First-principles data

AuAg2Sn3 in Fmm2 by DFT (PBEsol) => volume 21.2 Å³ per atom
Y₂O₃ in C2/m, at 2 GPa by SevenNet-0 (machine-learned potential) => volume 13.7 Å³ per atom; vs experiment: Y2O3 (Ia-3) at ambient pressure: volume = 14.87 Å³/atom (diffraction)
Pb₂ZrTiO₆ in Imm2 by MACE-MPA-0 (machine-learned potential) => formation energy -2.52 eV per atom
Ag₂ScAlO₄ in P-6m2, on the lattice of Ag2GaAlO4 by DFT (PBE) => calculated smallest direct gap 2.207 eV
cubic BaCl₂ in Fm-3m by DFT-LDA => calculated band gap 5.29 eV
CaCu5-type LaNi₅, +1.6% biaxial strain in the (0001) plane, other dimensions held by DFT (PBEsol) => mean distance to the nearest neighbour 2.509 Å, shortest distance from Ni to its first shell of neighbours 2.434 Å, longest distance from Ni to its first shell of neighbours 2.498 Å
CdSnO₃ in C2/m by PET-OMAD-S (machine-learned potential) => volume 13.3 Å³ per atom
BVC₂ in R3m by MACE-MPA-0 (machine-learned potential) => elastic constant C11 283.0 GPa, elastic constant C12 128.8 GPa, elastic constant C13 100.4 GPa, elastic constant C33 321.4 GPa, elastic constant C44 -22.89 GPa
WMoSe3Te, sheet, -1.5% uniaxial strain along a shortest lattice vector by rev-vdW-DF2 (remark: doubtful) => electron affinity 4.13 eV
α-V2O5 in Pmmn by B3LYP => calculated smallest direct gap 3.839 eV; vs experiment: smallest direct gap = 2.3 eV (powder, diffuse reflectance)
SnSi₇C₈ in R3m by DFT (PBE) => calculated band gap 0.40 eV
Pd₂SeTe in P-6m2 by DFT-LDA => calculated band gap 0.00 eV
Zn₆S₃SeTe₂ in P3m1 by PW91 (remark: doubtful: it includes the strain energy of another functional's geometry) => formation energy -0.63 eV per atom
Re₂Ag in Cmmm by PET-MAD-S 1.6 (machine-learned potential) (remark: doubtful: it relaxed to a cell whose proportions differ from the given one's by over 8%) => shear modulus (Hill average) 49.30 GPa, Young's modulus (Hill average) 139.1 GPa, Poisson's ratio (Hill average) 0.411, longitudinal speed of sound in a polycrystal 4.352 km/s, transverse speed of sound in a polycrystal 1.693 km/s, elastic Debye temperature 229.4 K
ScGd in Pm-3m by SevenNet-0 (machine-learned potential) (remark: not the ground state) => volume 28.5 Å³ per atom
D022 TiAl₃ in I4/mmm, at 1.5 GPa by PET-OMAD-S (machine-learned potential) => volume 15.4 Å³ per atom